When chalcopyrite CuGaS2 (I-42d) is calculated with hybrid DFT (HSE06), the formation energy is -0.74 eV/atom.
We ran r2SCAN+D3(BJ)-ATM on titanite-type CaAlSiO4F and found that its formation energy is -3.47 eV/atom. Experimentally, it has a formation enthalpy of -2733 kJ/mol (298.15 K, thermodynamic retrieval using the calorimetric entropy).
When Cs2Ca2AsP (P4mm) is calculated with DFT (PBEsol), the formation energy is -0.85 eV/atom.
When Mg6S5 (C2/m) is calculated with DFT (PBEsol), the formation energy is -1.25 eV/atom.
When Pb4CdTe5 (Immm) is calculated with OFR2 (remark: doubtful: it includes the strain energy of another functional's geometry), the formation energy is -0.43 eV/atom.
We ran DFT (PBEsol) on K2Au2SeS3 (Amm2) and found that its formation energy is -0.60 eV/atom.
We ran optB88-vdW on AuRhTe2 (R-3m) and found that its formation energy is -0.17 eV/atom.
When SiGe3Te4I4 (P1) is calculated with PET-MAD-S 1.6+D3(BJ) (machine-learned potential), the formation energy is -0.30 eV/atom.
When AlAu3 (Pm-3m) is calculated with RPA@r2SCAN, the formation energy is -0.17 eV/atom.
When NbVTa2 (Fm-3m) is calculated with DFT (PBEsol), the formation energy is 0.04 eV/atom.
When Mg2S3O (P21) is calculated with DFT (PBEsol), the formation energy is -1.16 eV/atom.
When AgIrS2 (R-3m) is calculated with DFT (PBEsol), the formation energy is -0.17 eV/atom.
We ran r2SCAN-L on MgScCuAg3 (R3m) and found that its formation energy is -0.08 eV/atom.
We ran hybrid DFT (HSE06) on VWB4 (Immm) and found that its formation energy is -0.44 eV/atom.
We ran LAK on LiAgIn2Se4 (I-4) (remark: doubtful: it includes the strain energy of another functional's geometry) and found that its formation energy is -0.84 eV/atom.
When TaMo (Fd-3m) is calculated with DFT (PBEsol), the formation energy is -0.09 eV/atom.